First-principles data

Q: What does PBE give for MnZnH₄ (space group Cmmm, #65)?
A: The density is 4.261 g/cm^3, the nearest-neighbor distance averaged over all atoms is 1.756 Å, the unit cell dimension a is 6.023 Å, the cell length b is 6.066 Å, the c-axis length is 2.653 Å and the average nearest-neighbor distance at the 3-coordinate H site is 1.804 Å.

Task: estimate the PBE+U result for Ba₂MnV₂O₉ (space group P2₁, #4).
Answer: ΔE_f -2.68 eV/atom

Task: estimate the PBEsol result for β-Ge₃N₄ (space group P6₃/m, #176) (under biaxial strain of -1.2% in the (0001) plane).
Answer: average volume per atom 12.2 A^3/atom

Q: What does r2SCAN give for Hf₃NbO₈ (space group Pm3̄m, #221)?
A: The average volume per atom is 10.5 A^3/atom.

Q: What does MACE-MPA-0 (machine-learned potential) give for NaInO₂ (space group R3̄m, #166) (+1% [112̄0] uniaxial strain)?
A: The energy difference ΔE with respect to the unstrained lattice is 0.654 meV/atom and the σ (uniaxial, tension positive) is 1.604 GPa.

Q: What does LDA give for Ca₂OCl₂ (space group Cmmm, #65)?
A: The lowest zone-centre optic mode frequency (negative when imaginary) is -70.17 cm^-1.

Task: estimate the r2SCAN result for Na2ThF6 (space group P-62m) (remark: doubtful).
Answer: electron effective mass m* 8.57 m_e

Task: estimate the SCAN result for Zr₂TiVSi₄ (space group Pmmm, #47) (under 7.5 GPa pressure).
Answer: density of states within about 0.2 eV of the Fermi energy 0.443 states/eV per atom

Q: What does PET-OMat-S (machine-learned potential) give for CdNiSeTe (space group Cm)?
A: The θ_D from elastic constants is 131.7 K.

In the lab, RbF (Fm-3m) shows a volume of 22.43 Å³/atom (diffraction).
Task: estimate the WC result for RbF (space group P63/mmc).
Answer: average volume per atom 26.9 A^3/atom

Q: What does PBEsol give for PtNi₃Al₄ (space group P4/mmm, #123) ([001]–[110] shear strain: +5.4%)?
A: The density of states within about 0.2 eV of the Fermi energy is 0.406 states/eV per atom, the energy difference ΔE with respect to the unstrained lattice is 12.30 meV/atom and the shearing stress (τ) is 6.117 GPa.

Task: estimate the MACE-MPA-0 (machine-learned potential) result for TaNbCN (space group P4/mmm, #123) (under biaxial strain of +1.2% in the (001) plane).
Answer: energy difference ΔE with respect to the unstrained lattice 7.133 meV/atom and half-trace of the in-plane stress tensor (compression negative) 8.372 GPa

Task: estimate the PBEsol result for Ag₂CdSiSe₄ (space group Fmm2, #42).
Answer: average volume per atom 25.0 A^3/atom

Task: estimate the PET-OMat-S (machine-learned potential) result for Cd2ZnS3 (space group I-4m2).
Answer: average volume per atom 24.0 A^3/atom

Q: What does LDA give for Ti2Mo5CrN8 (space group P3m1)?
A: The density of states within about 0.4 eV of the Fermi energy is 0.535 states/eV per atom.

Task: estimate the PBEsol result for PdNiAu₂Sn₄ (space group P3̄m1, #164) (under biaxial strain of +2.4% in the (0001) plane).
Answer: strain perpendicular to the (0001) plane -2.218 %